A-type gadolinia, uniaxial strain ε = -2% along [11-20]
functional: DFT (PBEsol)
mean transverse normal strain: 0.917 %

MoS2, sheet, -1% biaxial strain in its plane
functional: DFT (PBEsol)
WF: 5.65 eV

tin dioxide (P42/nmc, no. 137)
functional: DFT (PBE)
calculated bandgap energy: 0.97 eV
measured: SnO2 (P42/mnm): band gap = 3.6 eV (bulk)

HfZrNb2O8 (P-4m2, no. 115)
functional: SevenNet-0 (machine-learned potential)
lowest zone-centre optic mode frequency (negative when imaginary): 24.50 1/cm

Cu2NiAl (F-43m, no. 216)
functional: PET-OMat-S (machine-learned potential)
remark: without LO-TO splitting
highest Γ-point phonon frequency: 303 1/cm

GeSi3 (Cm, no. 8), uniaxial strain ε = -1% along [001]
functional: DFT (PBE)
cell parameter a: 10.90 Å
lattice constant b: 3.919 Å
lattice constant c: 12.78 Å
ρ: 2.862 g/cm3
mean NN distance: 2.374 Å
minimum first-shell coordination distance d_min of Ge: 2.390 Å

Sr2PdO3 (Immm, no. 71)
functional: DFT (PBE)
cell volume per atom: 15.5 Å³ per atom
measured: volume = 15.10 Å³/atom (diffraction)

C (Fd-3m), +1% biaxial strain in the (001) plane
functional: AIREBO (force field)
remark: without LO-TO splitting
highest Γ-point phonon frequency: 1621 1/cm
measured: unstrained C (diamond, Fd-3m): highest zone-centre phonon = 1332 cm⁻¹ (single crystal, T2g, Raman)

HfSnS4 (Imma, no. 74)
functional: MACE-MPA-0 (machine-learned potential)
cell volume per atom: 23.9 Å³ per atom

AuZn3 (Pm-3m, no. 221)
functional: PET-OMAD-S (machine-learned potential)
Hill-averaged shear modulus GH: 23.18 GPa
Young's modulus (Voigt–Reuss–Hill average): 65.37 GPa
elastic stiffness coefficient c11: 141.1 GPa
elastic stiffness coefficient c12: 111.6 GPa
elastic stiffness coefficient c44: 31.39 GPa

TiV4Si3 (I4/mcm, no. 140)
functional: DFT (PBEsol)
remark: doubtful: the average over energy may be far from the value at the Fermi level itself, and can even change the other way
average DOS within approximately ±0.4 eV of the Fermi level: 0.835 states/eV per atom

ThPd2Si2 (I4/mmm, no. 139), +1.6% biaxial strain parallel to (001)
functional: LAK
average DOS within approximately ±0.2 eV of the Fermi level: 0.408 states/eV per atom

Pt4TeS3Se4 (P3m1, no. 156)
functional: DFT (PBE)
remark: doubtful: it includes the strain energy of another functional's geometry
E_f: -0.33 eV per atom

LuSi2TaO8 (I-4m2, no. 119)
functional: r2SCAN+D3(BJ)-ATM
cell volume per atom: 10.7 Å³ per atom

Sr2HfPbO6 (P4/mmm, no. 123)
functional: DFT (PBEsol)
remark: without LO-TO splitting
highest Γ-point phonon frequency: 764 1/cm

delta-MoN (P63mc), +1% biaxial strain in the (0001) plane
functional: DFT (PBE)
cell parameter a: 5.801 Å
lattice constant c: 5.626 Å
ρ: 8.910 g/cm3
mean NN distance: 2.151 Å
minimum first-shell coordination distance d_min of Mo: 2.137 Å
first-shell Mo bond distance (max.): 2.233 Å
measured: unstrained MoN (hexagonal): density = 9.2 g/cm³ (298 K); unstrained MoN (hexagonal, P63mc): a = 5.725, c = 5.608 Å (superstructure cell with doubled axes)

AuInSn (Cm, no. 8), +3% biaxial strain parallel to (001)
functional: DFT-LDA
cell parameter a: 15.82 Å
lattice constant b: 4.751 Å
lattice constant c: 6.379 Å
ρ: 10.00 g/cm3
mean NN distance: 2.817 Å
minimum first-shell coordination distance d_min of Au: 2.790 Å

VTeSe, freestanding sheet
functional: DFT-LDA
remark: without LO-TO splitting
highest Γ-point phonon frequency: 331 1/cm

HfSSe (P-3m1)
functional: optB88-vdW
elastic stiffness coefficient c33: 39.27 GPa
elastic stiffness coefficient c44: 10.29 GPa

SiPd (I-4m2)
functional: DFT (PBE)
calculated bandgap energy: 0.00 eV
measured: SiPd (B31, Pnma): band gap = 0 eV (a metal, no gap)

tin monoselenide (P63mc, no. 186)
functional: MACE-MPA-0 (machine-learned potential)
remark: doubtful: it includes the strain energy of another functional's geometry
E_f: -0.31 eV per atom
measured: SnSe (Pnma): formation enthalpy = -88.7 kJ/mol, or -0.46 eV/atom (298.15 K)

Lu2AgTl (Fm-3m)
functional: DFT (PBEsol)
cell volume per atom: 23.1 Å³ per atom

willemite-II silicon nitride (I-43d, no. 220)
functional: TPSS
remark: doubtful: it includes the strain energy of another functional's geometry
relative energy E_rel (reference: P31c structure): 89.89 meV per atom

Sc2Ru3Ni3C2 (P-4m2, no. 115)
functional: MACE-MPA-0 (machine-learned potential)
remark: without LO-TO splitting
highest Γ-point phonon frequency: 556 1/cm